Computed values

When NbZrO₄ [P4/mmm] is calculated with SevenNet-l3i5 (machine-learned potential), the cell volume per atom is 11 Å³ per atom.
When LaPbAlNbO₆ [F4̄3m] (at 5 GPa) is calculated with r2SCAN meta-GGA, the cell volume per atom is 12 Å³ per atom.
In experiments on unstrained MgAg (Pm-3m), the volume is 18.00 Å³/atom (diffraction). When B2 MgAg ((111) biaxial strain, ε = +0.75%) is calculated with GGA-PBEsol, the cell volume per atom is 18 Å³ per atom.
Experiment gives unstrained AlSb (F-43m) a volume of 28.86 Å³/atom (diffraction). We ran r²SCAN+rVV10 on cubic AlSb (-0.8% [110] uniaxial strain) and found that its cell volume per atom is 29 Å³ per atom.
We ran GGA-PBE on Fe₂PtPd₃Ni₆ [Pmm2] and found that its cell volume per atom is 13 Å³ per atom.
As measured, HfN (Fm-3m) has a volume of 11.53 Å³/atom (diffraction). We ran revTPSS on rock-salt HfN and found that its cell volume per atom is 11 Å³ per atom.
We ran PET-OMAD-S (machine-learned potential) on BaSrTi₂O₆ [Amm2] (+1.5% [010] uniaxial strain) and found that its cell volume per atom is 12 Å³ per atom.
When epsilon-FeSi [P213] is calculated with SevenNet-l3i5 (machine-learned potential), the cell volume per atom is 11 Å³ per atom.
We ran DFT-LDA on Cs₂HF [R3̄m] (+2.4% [0001] uniaxial strain) and found that its cell volume per atom is 27 Å³ per atom.
We ran PBE+D3(BJ) on Sc₃Al₂B₃N₈ [Pmm2] and found that its cell volume per atom is 12 Å³ per atom.
When Pb2BiNbO6 [P4/mmm] is calculated with GGA-PBEsol, the cell volume per atom is 15 Å³ per atom.
When NbCr2 (Fd-3m) is measured, the volume is 14.13 Å³/atom (diffraction). When C15 NbCr2 [Fd-3m] is calculated with GGA-PBE, the cell volume per atom is 14 Å³ per atom.
When SnHfSiO₆ [P2] is calculated with PET-OMAD-S (machine-learned potential), the cell volume per atom is 20 Å³ per atom.
As measured, Cr2WO6 (P42/mnm) has a volume of 10.35 Å³/atom (diffraction). When trirutile Cr2WO6 [P42/mnm] is calculated with PBE+U, the cell volume per atom is 11 Å³ per atom.
When Sc₂InGa₃N₆ [Cm] is calculated with GGA-PBE, the cell volume per atom is 12 Å³ per atom.
Experiment gives Co (Fm-3m) a volume of 11.17 Å³/atom (diffraction). We ran PET-OMat-S (machine-learned potential) on Co [Fm-3m] and found that its cell volume per atom is 11 Å³ per atom.
When Cd₂SSe [P3m1] ((112̄0) biaxial strain, ε = +3%) is calculated with Stillinger-Weber (force field), the cell volume per atom is 27 Å³ per atom.
When LuYbAl₂O₆ [P3̄m1] is calculated with MACE-MPA-0 (machine-learned potential), the cell volume per atom is 12 Å³ per atom.
We ran GFN1-xTB (tight binding) on Al₂Ga₂NP₃ [R3m] (at 3 GPa) and found that its cell volume per atom is 19 Å³ per atom.
Measurements on GaP (F-43m) find a volume of 20.24 Å³/atom (diffraction). When zinc-blende GaP [F4̄3m] is calculated with TPSS, the cell volume per atom is 21 Å³ per atom.
When Ba2ZnBi2 (Ibam) is measured, the volume is 36.96 Å³/atom (200 K, diffraction). We ran PBE+D3(BJ) on Ba₂ZnBi₂ [Ibam] and found that its cell volume per atom is 38 Å³ per atom.
When CaGaScN₂ [R3m] is calculated with GGA-PBE, the cell volume per atom is 15 Å³ per atom.
When AgLi2CuS2 [P-6m2] (at 4 GPa) is calculated with DFT-LDA, the cell volume per atom is 14 Å³ per atom.
In the lab, MgAl2O4 (Fd-3m) shows a volume of 9.87 Å³/atom (diffraction). We ran GGA-PBEsol on MgAl₂O₄ [Imma] and found that its cell volume per atom is 9 Å³ per atom.